Computed values

Q: What does HSE06@PBE give for the (11-20) surface of MgZn2S2Se [P3m1] (5.9 Å film)?
A: The EA is 3.28 eV.

Q: What does HSE06 give for a (100)-oriented surface of monoclinic ZrSe2 [P21/c] (19.2 Å thick film)?
A: The EA is 5.06 eV.
When ZrSe2 (P-3m1) is measured, the electron affinity is 5.02 eV ((001) face, photoemission threshold minus known band gap).

Q: What does PBE+D3(BJ) give for a (110)-oriented surface of chalcopyrite CaGeN2 (5.7 Å thick film)?
A: The EA is 2.52 eV.

Q: What does r2SCAN give for a (001)-oriented surface of tetragonal rutile SnO2 (8.1 Å thick film)?
A: The EA is 5.89 eV.
In experiments on SnO2 (P42/mnm), the electron affinity is 4.8 eV.

Task: estimate the r2SCAN result for a (110)-oriented surface of β-SiC (film thickness: 7.7 Å, termination: H).
Answer: EA 2.85 eV

Q: What does PW91 give for a (11-20)-oriented surface of trigonal Ga2NAs [P3m1] (7.1 Å thick film)?
A: The EA is 4.25 eV.

Task: estimate the r2SCAN result for a two-dimensional structure of monoclinic MoSTe [Cm] (2L).
Answer: EA 4.04 eV

Task: estimate the PBE result for a (001)-oriented surface of tetragonal CaMoO4 [I41/a] (11.1 Å thick film).
Answer: EA 3.86 eV

Task: estimate the PBE0@PBE result for a two-dimensional structure of monoclinic ordered GaSe0.5S0.5 [Cm] (1 monolayer).
Answer: EA 3.12 eV

Q: What does PBEsol give for a (110)-oriented surface of zinc-blende InBi (9.5 Å thick film)?
A: The EA is 3.93 eV.

Task: estimate the PBEsol result for a (11-20)-oriented surface of rhombohedral ordered Cd0.5Zn0.5S [R3m] (5.9 Å thick film).
Answer: EA 3.92 eV

Task: estimate the r2SCAN result for a (111)-oriented surface of vacancy-ordered double perovskite Rb2TeCl6 (12.2 Å thick film).
Answer: EA 3.41 eV

Task: estimate the PW91 result for a two-dimensional structure of tungstenite (WS2) [P63/mmc] (2L).
Answer: EA 3.96 eV
Measurements on WS2 (R3m) find an electron affinity of 3.62 eV (film, 1 layer, inverse photoemission with UPS).

Task: estimate the PBE0@PBE result for a two-dimensional structure of In5GaTeSe5 (remark: doubtful).
Answer: EA 3.59 eV

Q: What does r2SCAN give for a (10-10)-oriented film of MgCd2Zn3O6 (approximately 10 Å in thickness, {11-20}-oriented in the parent hexagonal frame, mercury in place of the outermost cadmium)?
A: The EA is 4.68 eV.

Task: estimate the PBE0+D3(BJ) result for a two-dimensional structure of monoclinic ordered Hf0.5Zr0.5S2 [P2/m] (2L).
Answer: EA 4.82 eV

Q: What does PBEsol+D3(BJ) give for a two-dimensional structure of ε-GaSe (1 monolayer)?
A: The EA is 3.64 eV.
Experimentally, GaSe (phase not stated) has an electron affinity of 3.35 eV.

Q: What does LDA give for a (11-20)-oriented surface of rhombohedral GaAlNP [R3m] (8.6 Å thick film)?
A: The EA is 4.49 eV.

Q: What does revPBE+D3(BJ) give for a (100)-oriented surface of tetragonal Cu2ZnPbS4 [I-4] (5.5 Å thick film)?
A: The EA is 4.27 eV.

Q: What does WC give for a (001)-oriented surface of B1 YN (12.3 Å thick film)?
A: The EA is 2.81 eV.

Task: estimate the HSE06 result for a two-dimensional structure of orthorhombic CrSBr [Pmmn] (1 monolayer).
Answer: EA 5.07 eV

Task: estimate the r2SCAN+D3(BJ) result for a two-dimensional structure of rhombohedral Sb2SeTe2 [R3m] (2L) (remark: doubtful).
Answer: EA 4.88 eV

Task: estimate the r2SCAN result for a (11-20)-oriented surface of CuPt-ordered Ga0.5In0.5As (8.3 Å thick film).
Answer: EA 3.84 eV

Task: estimate the rev-vdW-DF2 result for a sheet of GeTiO3 [R-3] (2 layers).
Answer: EA 4.14 eV